DFT results

Calculations on tetragonal YMn2Pb2 [I4/mmm] with HISS (remark: not the ground state; without LO-TO splitting) yield a maximum zone-center phonon frequency (no LO-TO splitting) of 187 1/cm. With DFT (PBEsol), we obtain for Ir2PtNi [Pmmm] (remark: without LO-TO splitting) a maximum zone-center phonon frequency (no LO-TO splitting) of 223 1/cm. In experiments on unstrained SiC (3-layer polytype, F-43m), the highest zone-centre phonon is 795 cm⁻¹ (Raman). With r2SCAN meta-GGA, we obtain for 33R-SiC ((0001)-plane biaxial strain: +1.5%) (remark: without LO-TO splitting) a maximum zone-center phonon frequency (no LO-TO splitting) of 953 1/cm. With r2SCAN meta-GGA, we obtain for hexagonal LaNiSb [P63/mmc] (remark: without LO-TO splitting) a maximum zone-center phonon frequency (no LO-TO splitting) of 213 1/cm.